According to PBE, YbScSi₂ (Amm2, no. 38) (remark: doubtful) has an electronic density of states near the Fermi level (within about 0.2 eV) of 0.590 states/eV per atom and an average band velocity magnitude at EF of 3.427 10⁵ m/s. According to PBE, GeTi₂O₆ (C222, no. 21) (lattice fixed to that of GeHf₂O₆) has an electron band mass of 1.37 mₑ. According to r²SCAN, ordered Hf₀.₇₅Ti₀.₂₅N (Pm3̄m, no. 221) ([111] axis strained uniaxially by +1%) has a unit-cell edge length a of 4.466 Å, a calculated density of 11.92 g/cm3, an average nearest-neighbor distance ⟨dNN⟩ of 2.233 Å, a shortest Ti nearest-neighbour distance of 2.233 Å, a maximum first-shell Ti–neighbour separation r_max of 2.233 Å and a strain averaged over the two transverse directions of -0.295 %. According to SevenNet-0 (machine-learned potential), Pt₂Co₂GeSi₃ (Pm, no. 6) has an isotropic shear modulus μ (Hill approximation) of 42.79 GPa and a Young's modulus E in the Hill approximation of 118.0 GPa. According to r²SCAN+D3(BJ), demicheleite-(I) (BiSI) (Pnma) has a maximum first-shell S–neighbour separation r_max of 2.751 Å. At the PBEsol level, CoSnSb₂ (R3m, no. 160) shows an electronic density of states near the Fermi level (within about 0.2 eV) of 0.846 states/eV per atom and an average band velocity magnitude at EF of 4.035 10⁵ m/s. At the PBE level, Rb₂NiTe₂ (Immm, no. 71) ([010] axis strained uniaxially by -1%) shows a calculated lowest direct bandgap of 0.642 eV. At the PET-OMat-S (machine-learned potential) level, CuPt-ordered CuGaS₂ shows a volume per atom of 19 A^3/atom. In experiments on CuGaS2 (I-42d), the volume is 18.72 Å³/atom (diffraction).